crystal; space group; system; theory; magnetization M [μ_B/atom]; experiment
cerium silver copper germanide (CeAgCuGe2); I-4m2; under biaxial strain of +0.5% in the (001) plane; DFT (PBE); 0.1; -
manganese niobium phosphide (MnNbP2); P-3m1; -; rSCAN; 0.6; -
barium chromium oxide (BaCr7O12); Im-3; -; PBE+U; 1.0; -
Mn-Fe compound MnFe; Pm-3m; -; DFT (PBEsol); 1.6; -
cesium indium manganese fluoride (CsInMn2F10); Pmma; -; r2SCAN meta-GGA; 0.6; -
Fe-Co compound Fe3Co; R-3m; -; WC; 2.1; Fe3Co (phase not stated): saturation moment per atom 2.5 μB (approximate peak value of Fe-Co alloys near this composition)
double perovskite RuNiY2O6; -; -; PBE+U; 0.0; -
Ni-Pd compound Ni3Pd; Cmmm; -; DFT (PBE); 0.5; Ni0.75Pd0.25 (alloy, Fm-3m): saturation moment per atom 0.59 μB